First-principles data

HSE predicts that Si3C2S2 (P-4m2) has a theoretical bandgap energy of 1.1 eV.

an optimally tuned hybrid with spin-orbit coupling predicts that Zn$_{2}$LiBS$_{4}$ (Pmc2$_{1}$, #26) has a theoretical bandgap energy of 5.0 eV.

GGA-PBEsol gives GeO$_{2}$ (I4/m, #87) a theoretical bandgap energy of 2.9 eV. Measurements on GeO2 (rutile, P42/mnm) find a band gap of 4.6 eV (single crystal, spectroscopic ellipsometry).

r2SCANh gives Ag15Al8RhB8Se32 (P-4) a theoretical bandgap energy of 1.6 eV.

HSE gives Tl$_{3}$AsSe$_{3}$ (R3m, #160) a theoretical bandgap energy of 1.3 eV. As measured, it has a band gap of 1.3 eV.

DD-r2SCANH gives AlSiC$_{2}$ (P$\bar{3}$m1, #164) a theoretical bandgap energy of 1.8 eV.

r²SCAN gives RhTlO$_{3}$ (Pnma, #62) a theoretical bandgap energy of 0.0 eV.

HSE gives ZnAl4P2Se4 (C222) a theoretical bandgap energy of 2.8 eV.

r2SCAN+rVV10 gives Be$_{2}$Y$_{3}$B$_{4}$ (P$\bar{3}$m1, #164) a theoretical bandgap energy of 0.0 eV.

HSE gives ScMg$_{6}$AgS$_{8}$ (Fm$\bar{3}$m, #225) a theoretical bandgap energy of 3.1 eV.

HSEsol gives AlCd$_{8}$MgAg$_{15}$Ge$_{7}$Se$_{32}$ (P1, #1) a theoretical bandgap energy of 0.7 eV.

r²SCAN predicts that MoTaHf$_{2}$C$_{4}$ (R$\bar{3}$m, #166) has a theoretical bandgap energy of 0.0 eV.

r2SCAN+rVV10 predicts that HgIn2Se3S (R-3m) has a theoretical bandgap energy of 0.2 eV.

HSE predicts that Hf$_{3}$MgAg$_{2}$Se$_{8}$ (R$\bar{3}$m, #166) has a theoretical bandgap energy of 1.1 eV.

HSE06 with spin-orbit coupling gives In3Al7Sb10 (C222) a theoretical bandgap energy of 1.3 eV.

HSE gives V$_{3}$Sc$_{2}$Ag$_{3}$O$_{12}$ (Ia$\bar{3}$d, #230) a theoretical bandgap energy of 3.7 eV.